ScMnPd6 (P4/mmm, no. 123) | DFT (LDA) | orbital moment of the most magnetic element 0.010 μB | Poisson's ratio (Hill average) 0.329 | longitudinal speed of sound in a polycrystal 5.241 km/s | transverse speed of sound in a polycrystal 2.648 km/s | elastic Debye temperature 363.9 K
MgV2O4 (Cmcm, no. 63), spins ferromagnetic | DFT (r2SCAN) | density of states within about 0.4 eV of the Fermi level 0.552 states/eV per atom | spin polarisation near the Fermi level 94.98 % | largest spin moment on one atom 1.614 μB; vs experiment: MgV2O4 (tetragonally distorted spinel, I-4m2): ordered moment = 0.47 μB (for V, neutron diffraction)
Rb2CdTiO4 (I-4, no. 82), on the lattice of K2CdTiO4 | hybrid DFT (HSE06) (remark: doubtful: it relaxed to a cell whose proportions differ from the given one's by over 8%) | bulk modulus 59 GPa
Hf2MoIn (P4/mmm, no. 123) | hybrid DFT (HSE06) | calculated band gap 0.00 eV
Rh3Ni7 (C2/m), +1% biaxial strain in the (100) plane | DFT (PBEsol) | lattice constant a 12.83 Å | lattice constant b 3.614 Å | lattice constant c 5.110 Å | density 10.30 g/cm³ | mean distance to the nearest neighbour 2.495 Å | shortest distance from Rh to its first shell of neighbours 2.497 Å
InB4N2As3 (R3m) | BEEF-vdW | volume 12.9 Å³/atom
Cs2Ba2STe2 (C2/m, no. 12), on the lattice of Cs2Pb2STe2 | DFT (r2SCAN) | mean distance to the nearest neighbour 3.161 Å | mean distance from the Ba site to its first shell of neighbours 2.794 Å
NiSb4Te7 (P-3m1, no. 164) | rev-vdW-DF2 | density of states within about 0.4 eV of the Fermi level 0.468 states/eV per atom
Ag5Co2S4Br (I4mm), on the lattice of Na5Co2S4Br | hybrid DFT (HSE06) | calculated band gap 0.77 eV
CsKCa2P2 (P4mm) | DFT (PBEsol) | lowest optical phonon at the zone centre (negative if imaginary) 50.30 cm⁻¹ | mean electronic relative permittivity 5.838 | onset of strong absorption (10 per μm) 2.204 eV | reflectance at 589 nm 30.23 % | refractive index at 589 nm 3.412 | extinction coefficient at 589 nm 0.309
Mg3Cd2ZnS6 (P-4m2) | BEEF-vdW | mean electron effective mass 0.22 m_e
ScIn3S6 (R32, no. 155), R32 order with 50% unlike pairs | hybrid DFT (HSE06) | calculated band gap 2.15 eV
Ta3TiC2Si2 (P3m1, no. 156) | HSEsol | density of states within about 0.2 eV of the Fermi level 0.310 states/eV per atom
Fe4As3PSe4 (P-1, no. 2), P-1 order with 40% unlike pairs | DFT (r2SCAN) | calculated band gap 0.42 eV
Hf4GaO8 (F-43m, no. 216) | TPSS | density of states within about 0.4 eV of the Fermi level 0.230 states/eV per atom
BaZn2As2 (P-3m1, no. 164), -2% biaxial strain in the (0001) plane | r²SCAN-L | median energy of the optical transitions 3.406 eV | energy relative to the unstrained cell 6.812 meV/atom | mean in-plane stress, positive in tension -2.771 GPa
TaPb2 (Fddd, no. 70) | DFT (r2SCAN) | lattice constant a 5.860 Å | lattice constant b 9.987 Å | lattice constant c 19.86 Å | density 13.61 g/cm³ | mean distance to the nearest neighbour 2.948 Å
Ti4Si2CN (P-3m1, no. 164) | RPA@r²SCAN | formation energy -1.00 eV/atom
CsSn2Br5 (I4/mcm, no. 140), +3% uniaxial strain along [110] | hybrid DFT (HSE06) | calculated smallest direct gap 3.333 eV; vs experiment: unstrained CsSn2Br5 (I4/mcm): optical gap = 3.3 eV (powder, diffuse reflectance)
Ti4IrAl5 (P4/mmm, no. 123) | r²SCAN+rVV10 | density of states within about 0.2 eV of the Fermi level 0.749 states/eV per atom
AuCu5 (Pmmn) | DFT (r2SCAN) | formation energy -0.02 eV/atom
CaAg2GeS4 (I-42m, no. 121), -1.5% uniaxial strain along [001], other dimensions held | DFT (PBEsol) | density of states within about 0.2 eV of the Fermi level 0.016 states/eV per atom | energy relative to the unstrained cell 1.129 meV/atom | uniaxial stress, positive in tension -1.044 GPa
Mg2Si2SbPAs2 (C2) | DFT (r2SCAN) | formation energy -0.35 eV/atom
Sc2PtGa (P4/mmm, no. 123), on the lattice of Sc2CoGa | DFT (r2SCAN) | density of states within about 0.2 eV of the Fermi level 0.416 states/eV per atom | mean Fermi velocity 4.941 10⁵ m/s | Poisson's ratio (Hill average) 0.340 | longitudinal speed of sound in a polycrystal 4.845 km/s | transverse speed of sound in a polycrystal 2.385 km/s | elastic Debye temperature 308.1 K
LiBSe2 (I-42d, no. 122), -0.5% uniaxial strain along [001] | DFT (PBEsol) | mean electron effective mass 0.40 m_e
B-V2O5 | WC | hole mass (harmonic mean over directions) 1.745 m_e
NiGaF5 (Immm, no. 71) | MACE-MPA-0 (machine-learned potential) (remark: without LO-TO splitting) | highest zone-center phonon frequency 681 cm-1
Co6RhNi (Pmm2, no. 25) | DFT (PBEsol) | net magnetic moment 1.37 μB/atom
Zr2CoPtCu2Sn2 (P-4m2) | hybrid DFT (HSE06) | density of states within about 0.2 eV of the Fermi level 0.223 states/eV per atom | shear modulus (Hill average) 45.84 GPa | Young's modulus (Hill average) 125.2 GPa | elastic constant C11 237.1 GPa | elastic constant C12 87.80 GPa | elastic constant C13 140.7 GPa
C2H8IN (C2/m, no. 12), at 4.5 GPa | rVV10 (remark: without LO-TO splitting) | highest zone-center phonon frequency 3095 cm-1
TiBi (Pm-3m) | DFT (r2SCAN) | volume 21.6 Å³/atom
Cu2MnSiSe4 (I-42m, no. 121) | DFT (PBEsol) (remark: doubtful) | mean electron effective mass 1.63 m_e